With a learned potential, on slabs that it relaxed and DFT didn't, we obtain for LTO La$_{2}$NiO$_{4}$ an average surface energy of the equilibrium crystal shape from slabs relaxed with a machine-learned potential rather than DFT of 1.29 J m⁻², a surface area share of the dominant form in the equilibrium morphology (slabs relaxed by ML potential, not DFT) of 35 %, a flatness of the Wulff polyhedron based on surface slabs relaxed only with a machine-learned force field of 1.02, an equilibrium morphology elongation (slabs optimised with an ML potential, not with DFT) of 1.16 and an equilibrium morphology sphericity (slabs optimised by ML potential, not by DFT) of 0.95. With r2SCAN+U+rVV10, we obtain for Ti2VO6 (P42/mnm) a computed band gap E$_{g}$ of 1.28 eV. Calculations on orthorhombic TaAu$_{2}$ (Immm, orthorhombic) with r2SCAN meta-GGA yield a magnetization M of 0.00 μB/atom. With r2SCAN+rVV10, we obtain for monoclinic Bi$_{2}$Cr$_{4}$O$_{15}$ (C2, monoclinic) a mean atomic volume of 15.4 Å³/atom. Experimentally, Bi2Cr4O15 (P-1) has a volume of 14.40 Å³/atom (293 K, diffraction). Calculations on cubic Zr$_{2}$Ir$_{6}$B (Fm$\bar{3}$m, cubic) with r2SCAN meta-GGA yield a mean atomic volume of 14.6 Å³/atom. Calculations on tetragonal SbB$_{5}$As$_{4}$O$_{20}$ (I$\bar{4}$, tetragonal) with r2SCAN meta-GGA yield a bulk modulus K of 54 GPa. Calculations on Ra4GeTe2 (I-42d) with r2SCAN+rVV10 yield a bulk modulus K of 26 GPa. Calculations on tetragonal NdThCN (P4/nmm, tetragonal) (slab: large) with RPBE (remark: −0.95 eV on another face) yield a ΔE_H (RPBE) of -0.30 eV. With r2SCAN meta-GGA, we obtain for tetragonal Ti$_{2}$Co$_{2}$SnSb (P$\bar{4}$m2, tetragonal) a mean atomic volume of 17.0 Å³/atom. With r2SCAN+U, we obtain for Ti4W6O25 (Cmcm) a magnetization M of 0.00 μB/atom. Calculations on tetragonal Zr$_{2}$N$_{2}$Po (I4/mmm, tetragonal) with r2SCAN meta-GGA yield a bulk modulus K of 99 GPa. Calculations on tetragonal SrAg$_{2}$GeS$_{4}$ (I$\bar{4}$2m, tetragonal) with the study of doping limits (r2SCAN, against HSE06's band edges) yield a p-type dopability limit above the valence band edge of -0.98 eV and an n-type pinning energy below the CBM of 0.92 eV. With r2SCAN meta-GGA, we obtain for trigonal Sc$_{3}$Hf$_{2}$Hg$_{2}$B$_{8}$ (P$\bar{3}$m1, trigonal) a formation energy of -0.84 eV atom⁻¹. With r2SCAN meta-GGA, we obtain for B1 hafnium monocarbide a formation energy of -1.09 eV atom⁻¹. As measured, it has a formation enthalpy of -230.3 kJ/mol (B1, 298 K). With r2SCAN+rVV10, we obtain for Al7Cr3Te14 (R-3) a mean atomic volume of 30.1 Å³/atom. With r2SCAN meta-GGA, we obtain for trigonal Sc$_{7}$In$_{2}$B$_{10}$Bi (P3m1, trigonal) a ρ of 5.26 g cm⁻³, a ΔE vs. competing phases of 97 meV per atom, a cohesive energy per atom of 5.59 eV atom⁻¹ and a DOS at E$_{F}$ of 0.45 per eV per atom.